DFT results

Task: estimate the N12 result for MgCePt₂P₂ (P3̄m1, no. 164) (remark: doubtful: it relaxed to a cell whose proportions differ from the given one's by over 8%).
Answer: volume per atom 16.8 Å^3/atom

Task: estimate the PET-MAD-S 1.6 (machine-learned potential) result for OsSn₂ (I4/mcm, no. 140) ([100] axis strained uniaxially by -1.5%).
Answer: volume per atom 19.5 Å^3/atom

Task: estimate the r²SCAN+D3(BJ)-ATM result for C3H20N4O10 (Fmm2) (at 2 GPa).
Answer: volume per atom 7.4 Å^3/atom
When C3H20N4O10 (Fmm2) at ambient pressure is measured, the volume is 8.10 Å³/atom (diffraction).

Q: What does SG4 give for Cu₅AgSe (P4/mmm, no. 123)?
A: The volume per atom is 13.9 Å^3/atom.